Computed values

- WSSe (P3m1), under uniaxial strain of -0.75% in the [11-20] direction: PBE+D3(BJ) computed band-gap energy 0.82 eV [lab value: WSSe (P3m1): optical gap 1.9 eV (film, 1 layer, 0 K, photoluminescence)]
- sulvanite copper niobium sulfide (P-43m), under uniaxial strain of -1% in the [001] direction: r²SCAN computed band-gap energy 1.79 eV
- lithium orthotellurate (R-3), +3.6% biaxial strain in (0001), no Poisson relaxation: HSE06@PBE computed band-gap energy 4.52 eV
- NiAs-type molybdenum mononitride (P6$_{3}$/mmc), +1% biaxial strain in (0001), no Poisson relaxation: LDA computed band-gap energy 0.00 eV [lab value: unstrained MoN (phase not stated): band gap 0 eV (a metal, no gap)]
- CuSn2ZnO4 (Imm2), at 3 GPa: rev-vdW-DF2 computed band-gap energy 0.00 eV
- In2SbP (P-4m2): GGA-PBE computed band-gap energy 0.00 eV
- MgZn$_{5}$O$_{6}$ (P3m1): HSE06@PBE computed band-gap energy 2.81 eV
- In2SSeTe (R3m, No. 160): HSE computed band-gap energy 0.00 eV